Mg3SeTe5Zn3 (space group #156) by HSE06 => calculated smallest direct gap 1.603 eV
Cd2Mg3STe4 (space group R3m) by HSE06 => calculated smallest direct gap 1.597 eV
Ca3PF3 (space group P21/m) by PBEsol => calculated smallest direct gap 1.012 eV
AlInK2Te4 (space group #121) by r2SCAN+D3(BJ)-ATM => calculated smallest direct gap 1.806 eV
Cl2HgSb2Se2 (space group #12) by GW (G₀W₀@PBE) => calculated smallest direct gap 1.719 eV
YTlS2 (space group R-3m), on the lattice of YTlSe2 by GLLB-SC => calculated smallest direct gap 3.950 eV
Cd2In2S8Zn3 (space group #22), biaxially strained by -2.4% in the (001) plane by HSE06 => calculated smallest direct gap 2.319 eV, energy relative to the unstrained cell 6.049 meV/atom, mean in-plane stress, positive in tension -1.772 GPa
Ba2SSeTe2 (space group #1), biaxially strained by +1.2% in the (001) plane by HSE06 => calculated smallest direct gap 1.615 eV, energy relative to the unstrained cell 1.552 meV/atom, mean in-plane stress, positive in tension 0.566 GPa
InAl3As4 (space group P-43m), +1.6% uniaxial strain along [001], other dimensions held by mBJ => calculated smallest direct gap 2.031 eV
zincblende zinc sulfide (space group #216), ε_biax = +1% in the (111) plane, all other strains zero by PBEsol+D3 => calculated smallest direct gap 2.075 eV; vs lab value: unstrained ZnS (sphalerite, F-43m): band gap = 3.6 eV
AuBiOSe (space group #67), cell parameters taken from YAuOSe by r2SCAN (remark: doubtful: the gap is so narrow that the bands may be crossed or inverted) => calculated smallest direct gap 0.534 eV
bismuth sulfochloride (BiSCl) (space group #11) by SCAN+rVV10 => calculated smallest direct gap 2.039 eV; vs lab value: BiSCl (Pnma): band gap = 1.89 eV (experimental value quoted from Springer Materials)